First-principles data

| Compound | Space group | measured | Method | Result |
|---|---|---|---|---|
| YAsOSe₂ | C2/c | - | r²SCAN | computed band gap 0.80 eV |
| rhombohedral chromic chloride | - | - | r2SCAN+rVV10 | exfoliation energy 12.9 meV/Å² |
| LiScSn | F-43m | - | PBE | density 4.47 g/cm³; energy above competing phases 230 meV/atom; cohesive energy 3.32 eV/atom; states at Fermi level 0.20 per eV per atom |
| Mn₂TaMoO₆ | R3 | - | r2SCAN+U | formation energy -2.42 eV/atom |
| BaAl₂As₂O₇ | Cm | - | r²SCAN | density 3.50 g/cm³; energy above competing phases 56 meV/atom; cohesive energy 5.39 eV/atom |
| Li₂Yb₈O₉ | P3̄1m | - | r²SCAN | formation energy -2.90 eV/atom |
| Ba₂ThS₆ | I4₁/amd | - | r2SCAN+rVV10 | formation energy -1.93 eV/atom |
| NaAgS | F4̄3m | - | r2SCAN+rVV10 | share of S p in the valence edge 69 %; share of Ag d in the valence edge 29 % |
| WO₂I₂ (tungsten(VI) dioxydiiodide) | Pnma | WO2I2 (monoclinic): density 6.39 g/cm³ (298 K) | r2SCAN+rVV10 | density 6.36 g/cm³; energy above competing phases -29 meV/atom; cohesive energy 4.75 eV/atom; states at Fermi level 0.07 per eV per atom |
| Cs₂Ag₂TiS₄ | P4₂/mcm | - | PBE | density 4.20 g/cm³; energy above competing phases -46 meV/atom; cohesive energy 3.70 eV/atom |
| CaSO₄ (anhydrous calcium sulfate) | P4₂/mcm | - | HSE06 | computed band gap 6.15 eV |
| hexagonal diamond elemental silicon | - | - | r²SCAN | net magnetic moment 0.00 μB/atom |
| NpCu₂Ge₂ | I4/mmm | ordered moment 1.2 μB (ThCr2Si2 type, for Np) | PBE | largest atomic moment 3.68 μB; magnetisation 0.00 T; size of the spin polarisation at Fermi level 0.0 %; lead of parallel spins over the best other order -4 meV per magnetic atom |
| LaCu₃Fe₄O₁₂ | C2/m | LaCu3Fe4O12 (Im-3): volume 10.25 Å³/atom (300 K, diffraction) | HSE06 | volume 10.0 Å³/atom |
| DyCuOSe | P4/nmm | - | r2SCANh | volume 16.3 Å³/atom |
| Hg4AsSeBr | R3m | - | r2SCAN+rVV10 | density 8.03 g/cm³; energy above competing phases 62 meV/atom; cohesive energy 1.63 eV/atom |